At the DFT (r2SCAN) level, RhTa in P4/mmm shows a Debye temperature derived from elastic moduli of 322.2 K. According to SOGGA, CRu3Ti in Pm-3m (in the unit cell of ZrRu3C) has a lowest Γ-point phonon frequency excluding acoustic modes (imaginary reported as negative) of 96.57 1/cm. According to AK13, cubic Cl3MgRb (-1% (110) biaxial strain) has a ⟨ε∞⟩ of 2.398 and a n∞ (orientational average) of 1.549. According to DFT (PBEsol), InNbO4 in Pnc2 (+2.4% biaxial strain in the (001) plane) has an average volume per atom of 12 Å³ per atom. Experiment gives unstrained InNbO4 (P2/c) a volume of 11.96 Å³/atom (diffraction). According to DD-r2SCANH, CN2OS2 in P212121 (at 1 GPa) has a calculated band gap Eg of 4.5 eV. According to DFT (LDA), BaGa4Ge3 in P4/mmm has a density of states within about 0.2 eV of the Fermi energy of 0.352 states/eV per atom. At the PET-MAD-S 1.6 (machine-learned potential) level, CaMgAu2 in P4/mmm (+1.2% shear strain between [100] and [001]) shows a lowest Γ-point phonon frequency excluding acoustic modes (imaginary reported as negative) of 56.00 1/cm. According to r2SCAN+rVV10, lonsdaleite (C) (2H diamond input geometry) has a density of 3.525 g/cm3, an avg. NN distance rNN of 1.537 Å, a lattice parameter along the a axis of 2.504 Å, a lattice parameter c of 4.170 Å and a minimum pair distance r_min around C sites of 1.537 Å. In the lab, it shows a = 2.518, c = 4.183 Å (polycrystal, XRD Rietveld refinement). In the lab, C (fcc) shows a density of 3.515 g/cm³. At the EV93 level, Ca5B3O9F in Cm shows a ⟨ε∞⟩ of 2.824 and a n∞ (orientational average) of 1.680. According to PET-OMat-S+D3(BJ) (machine-learned potential), Al4BSb5 in Cm (remark: without LO-TO splitting) has an ω_max(Γ) of 523 1/cm. At the hybrid DFT (HSE06) level, Cu2CrAlO4 in C2/m shows a net magnetization of 0.0 Bohr magnetons per atom. At the rVV10 level, F2LiMn3S4 in P-3m1 (+1% [11-20] uniaxial strain) shows a density of states within about 0.2 eV of the Fermi energy of 0.386 states/eV per atom, a DOS spin polarization near EF of 64.74 %, a max. atomic spin moment ms of 3.994 Bohr magnetons, a strain energy per atom of 0.343 meV atom⁻¹ and a uniaxial tensile stress (negative in compression) of 0.721 GPa.